orthorhombic MoGe2: calculated and measured properties

Volume: calculated: PET-OMAD-S (machine-learned potential) 15.44 Å³/atom; HSE12 15.39 Å³/atom; RPBE 16.26 Å³/atom; PBEsol 15.47 Å³/atom; PET-OMat-S (machine-learned potential) 16.14 Å³/atom; vdW-DF-cx 15.56 Å³/atom; PBE 16 Å³/atom; MACE-MPA-0 (machine-learned potential) 16.15 Å³/atom; SevenNet-0 (machine-learned potential) 16.13 Å³/atom; HSE06 15.49 Å³/atom; r²SCAN 15.71 Å³/atom; TPSS 15.79 Å³/atom; r2SCAN+rVV10 15.58 Å³/atom; SevenNet-l3i5 (machine-learned potential) 16.09 Å³/atom | experiment: 15.65 Å³/atom (diffraction)